{"formula": "Ti₆GaAs", "sg": "P6̄m2", "case": "+2% biaxial strain in the (0001) plane", "xc": "DFT-LDA", "electronic density of states near the Fermi level (within about 0.2 eV) [states/eV per atom]": 0.937}
{"formula": "TaNb₂N₃", "sg": "Immm", "xc": "DFT (PBE)", "electronic density of states near the Fermi level (within about 0.2 eV) [states/eV per atom]": 0.483}
{"formula": "MoRe3", "sg": "P63/mmc", "xc": "DFT (PBE)", "electronic density of states near the Fermi level (within about 0.2 eV) [states/eV per atom]": 1.073, "structural energy difference relative to the Pmm2 form [meV/atom]": -2.42}
{"formula": "vanadium(IV) sulfide", "case": "atomically thin sheet", "xc": "DFT (PBE)", "electronic density of states near the Fermi level (within about 0.2 eV) [states/eV per atom]": 0.543, "near-E_F spin polarization [%]": -1.74, "maximum local spin moment [μB]": 0.498}
{"formula": "V₂W₂CN₃", "sg": "Pmm2", "case": "+2% biaxial strain in the (001) plane, other dimensions held", "xc": "PW91", "electronic density of states near the Fermi level (within about 0.2 eV) [states/eV per atom]": 0.329, "strain-induced change in total energy [meV/atom]": 20.73, "avg. in-plane stress (+ = tension) [GPa]": 16.06}
{"formula": "Ni₃Pd₃Sn₂", "sg": "Pm", "xc": "r2SCAN meta-GGA", "electronic density of states near the Fermi level (within about 0.2 eV) [states/eV per atom]": 0.494}
{"formula": "LaFeNi₄", "sg": "P6̄m2", "lab value": "LaFeNi4 (alloy, P6/mmm): ordered moment = 2.11 μB (for Fe, 20 K, neutron powder diffraction)", "xc": "DFT (PBE)", "electronic density of states near the Fermi level (within about 0.2 eV) [states/eV per atom]": 0.961, "near-E_F spin polarization [%]": -58.13, "maximum local spin moment [μB]": 2.550}
{"formula": "BaLaTi₂O₆", "sg": "Fm3̄m", "case": "on the lattice of BaLaFe2O6", "xc": "DFT (PBE)", "electronic density of states near the Fermi level (within about 0.2 eV) [states/eV per atom]": 0.216}
{"formula": "Pb4CI4", "sg": "I4/mmm", "case": "on the lattice of Ca4CI4", "xc": "DFT-LDA", "electronic density of states near the Fermi level (within about 0.2 eV) [states/eV per atom]": 0.262}
{"formula": "GeSi₂C₂Sn", "sg": "Imm2", "xc": "optB88-vdW", "electronic density of states near the Fermi level (within about 0.2 eV) [states/eV per atom]": 0.259}
{"formula": "copper manganese tin sulfide", "sg": "I4̄2m", "case": "on the lattice of Cu2MnSnSe4", "xc": "DFT (PBEsol)", "remark": "doubtful", "electronic density of states near the Fermi level (within about 0.2 eV) [states/eV per atom]": 0.114, "near-E_F spin polarization [%]": 21.31}
{"formula": "CoAg₂Cu", "sg": "Pmm2", "case": "at 12 GPa", "xc": "WC", "electronic density of states near the Fermi level (within about 0.2 eV) [states/eV per atom]": 0.875, "near-E_F spin polarization [%]": -64.01, "maximum local spin moment [μB]": 1.551}